Simulation summary

Q: What does MACE-MPA-0 (machine-learned potential) give for ZrTi2MoZn2 in Cmmm (+1.5% uniaxial strain along [001])?
A: The volume is 16.8 Å³/atom.

Task: estimate the GGA-PBEsol result for YAuO2 in P63/mmc (+1% biaxial strain in the (0001) plane).
Answer: volume 16.4 Å³/atom

Task: estimate the SevenNet-l3i5 (machine-learned potential) result for magnesium rhodium aluminum silicide (Mg4Rh8Al3Si) in Pm-3m.
Answer: volume 14.1 Å³/atom

Task: estimate the HSE result for AgPbSeF in P4/nmm (+2% biaxial strain in the (001) plane).
Answer: volume 20.7 Å³/atom

Task: estimate the r2SCAN+SOC result for scandium titanium bismuth phosphide (ScTi3Bi2P2) in P3m1 (ordered P3m1 structure with 24% unlike-atom pairs).
Answer: volume 19.6 Å³/atom

Task: estimate the r2SCAN+rVV10 result for ordered VReS1.5Te2.5 in P3m1 (remark: doubtful).
Answer: volume 22.6 Å³/atom

Q: What does GGA-PBEsol give for the Ca-Ti-Rh compound Ca2TiRh3 in R-3m ((11-20) in-plane biaxial strain of +3.6%)?
A: The volume is 18.5 Å³/atom.

Q: What does PET-MAD-S 1.6 (machine-learned potential) give for calcium gold carbide (Ca2AuC) in Cmcm?
A: The volume is 20.9 Å³/atom.

Task: estimate the MACE-MPA-0 (machine-learned potential) result for TiMoPd4 in C2/m.
Answer: volume 15.3 Å³/atom

Q: What does HSE give for uranium arsenide (UAs) in Pm-3m?
A: The volume is 22.0 Å³/atom.
Experimentally, UAs (Fm-3m) has a volume of 23.96 Å³/atom (diffraction).

Q: What does r2SCAN+D3(BJ)-ATM give for Zr2TiS2Se4 in P3m1 ((0001) in-plane biaxial strain of -1%)?
A: The volume is 23.3 Å³/atom.

Task: estimate the HSE result for La2NiSb in Pnma.
Answer: volume 27.7 Å³/atom

Task: estimate the GGA-PBEsol result for copper indium antimonide (CuIn6Sb2) in P-62m (ordered P-62m structure with 50% unlike-atom pairs).
Answer: volume 24.4 Å³/atom

Task: estimate the GGA-PBEsol result for the Zr-W compound Zr5W3 in P4/mmm.
Answer: volume 19.3 Å³/atom

Q: What does HSE give for ordered ZrPtSn0.25Ge0.25Si0.5 in Pm (-1.2% axial strain in the [001] direction)?
A: The volume is 19.5 Å³/atom.

Q: What does HSE give for zinc indium antimonide (Zn2InSb2) in I4/mmm?
A: The volume is 25.5 Å³/atom.